Calculated properties

r²SCAN+D3 predicts that triclinic CuWO4 (P-1) has a spin magnetic moment of Cu of 0.68 Bohr magnetons. Experimentally, it has an ordered moment of 0.67 μB (for Cu).
optB88-vdW predicts that LiBaB$_{9}$O$_{15}$ (R$\bar{3}$c) has a cell volume per atom of 12 Å^3/atom. In experiments on it, the volume is 11.37 Å³/atom (293 K, diffraction).
LDA predicts that Zr$_{5}$Ge$_{3}$ (P6$_{3}$/mcm) has a cell volume per atom of 19 Å^3/atom.
HSEsol gives Re$_{4}$Si$_{7}$ (Cm) a heat of formation of -0.6 eV atom⁻¹.
vdW-DF-cx predicts that rock salt KBr has a cell volume per atom of 36 Å^3/atom. In experiments on it, the volume is 35.94 Å³/atom (diffraction).
BLYP gives α-MoO3 (Pnma) (remark: it relaxed far from the starting structure) a maximum phonon frequency at Γ with the non-analytical term correction of 1004 cm⁻¹.
r2SCAN predicts that BiTaO$_{4}$ (Pnna) (at the r2SCAN+rVV10 geometry) (remark: of the electrons alone, at long wavelengths) has a refractive index of 2.33 and an optical birefringence of 0.0727.
RPA gives sigma-Ta$_{2}$Al (r²SCAN-relaxed geometry) a cohesive energy E$_{coh}$ of 6.71 eV atom⁻¹.
HSE06 gives Li$_{2}$CdGeS$_{4}$ (Pmn2$_{1}$) a heat of formation of -1.0 eV atom⁻¹.
PBEsol predicts that tetragonal Ta$_{5}$Si$_{3}$ has a cell volume per atom of 16 Å^3/atom. Measurements on it find a volume of 15.76 Å³/atom (diffraction).
HLE17 gives Pb$_{2}$Nb$_{2}$O$_{3}$(SeO$_{3}$)$_{4}$ (C2/c) (r²SCAN-relaxed geometry) a computed smallest direct band-gap energy E$_{g}$,dir of 2.82 eV.
HSE06+D3 predicts that CsGdCdSe$_{3}$ (Cmcm) has a cell parameter a of 4.235 angstrom, a length of lattice vector b of 15.449 angstrom and a lattice parameter c of 11.040 angstrom. In experiments on it, a = 4.278, b = 15.832, c = 11.155 Å (153 K, diffraction, on the paper's own axes).
LAK predicts that Tl$_{2}$Hg$_{3}$Se$_{4}$ (C2/c) has a heat of formation of -0.3 eV atom⁻¹.
optB86b-vdW gives orthorhombic ZnSb (Pbca) a cell parameter a of 6.242 angstrom, a length of lattice vector b of 7.752 angstrom and a lattice parameter c of 8.129 angstrom. Measurements on it find a = 6.205, b = 7.746, c = 8.103 Å (orthorhombic ZnSb, 300 K, powder XRD, on the paper's own axes).
vdW-DF3-opt2 gives RbAuCl$_{4}$ (C2/c) a cell volume per atom of 28 Å^3/atom. Experiment gives it a volume of 29.33 Å³/atom (diffraction).
BEEF-vdW gives C15 HfV2 (Fd-3m) a spin magnetic moment of V of 0.00 Bohr magnetons.
BEEF-vdW gives InAs (remark: without LO-TO splitting) a highest phonon wavenumber at q = 0 (without LO–TO splitting) of 196 cm⁻¹. When it is measured, the highest zone-centre phonon is 216.3 cm⁻¹ (Raman line scan).
HSEsol predicts that MoSi2-type Hf$_{2}$Cu (I4/mmm) has a cell volume per atom of 18 Å^3/atom. Measurements on it find a volume of 18.64 Å³/atom (diffraction).
PBE predicts that BaSi2O5 (Pnma) has an ε(0) of 9. When it is measured, the static permittivity is 6.7 (polycrystal, 92% dense, Hakki-Coleman resonator).
MACE-MPA-0 (a learned potential that was trained on PBE), at its own relaxed structure and not DFT's predicts that antifluorite Na$_{2}$Te has a heat of formation of -1.0 eV atom⁻¹. Experiment gives it a formation enthalpy of -343.2 kJ/mol.
revPBE gives hexagonal PtSn a heat of formation of -0.6 eV atom⁻¹. In the lab, PtSn (P63/mmc) shows a formation enthalpy of -117.2 kJ/mol (298 K, direct calorimetry).
PBEsol gives AlSb a C33 of 80.8 GPa, a C44 of 37.1 GPa and a C66 of 37.1 GPa. In the lab, it shows a C44 of 40.76 GPa (zinc blende, 300 K).
HSE06 predicts that FeAl (Pm-3m) has a heat of formation of -0.2 eV atom⁻¹. When it is measured, the formation enthalpy is -50 kJ/mol (B2).
BLYP gives Ni$_{3}$Sn$_{4}$ (C2/m) a cell parameter a of 12.667 angstrom, a length of lattice vector b of 4.156 angstrom, a lattice parameter c of 5.396 angstrom and a β of 103.73 degrees. When it is measured, a = 12.214, b = 4.06, c = 5.219 Å (diffraction, on the paper's own axes).